DFT results

[HSE06] Pt2Ni (I4/mmm), (001) surface, 5.5 Å film: calculated bandgap energy = 0.0 eV
[HSE06] wurtzite aluminum antimonide: calculated bandgap energy = 1.6 eV; vs experiment: AlSb (phase not stated): band gap 1.6 eV (indirect, approximate absorption edge, optical absorption)
[HSE06] manganese(II) bromide (P6_3mc): calculated bandgap energy = 3.8 eV; vs experiment: MnBr2 (P-3m1): band gap 5.1 eV (film, 2 layers, 1.7 K, scanning tunnelling spectroscopy)
[HSE06] IrFe2(001) surface (C2/m), 11.7 Å film: calculated bandgap energy = 0.0 eV
[HSE06] PbZnSeTe (P2/m): calculated bandgap energy = 0.0 eV
[HSE06] HgRbBr3(001) surface (C2/m), 10.2 Å film: calculated bandgap energy = 3.7 eV
[r2SCAN] NiCo2(001) surface (I4_1/amd), 20.7 Å film: calculated bandgap energy = 0.0 eV
[HSE06] Ga2PAs, film with its surfaces parallel to the (010) planes, about 14 Å thick ({11-20} on the underlying hexagonal axes): calculated bandgap energy = 1.1 eV
[HSE06] ScBN2(11-20) surface (P3m1), 4.6 Å film: calculated bandgap energy = 2.2 eV
[r2SCAN] PtZrSi(10-10) surface (P-62m), 20.8 Å film: calculated bandgap energy = 0.0 eV
[HSE06] Pb2CdO2Cl2 (C2/m), sheet, 2 layers: calculated bandgap energy = 3.6 eV
[PBEsol] V3AgS6 (R-3), (11-20) surface, 5.5 Å film: calculated bandgap energy = 0.0 eV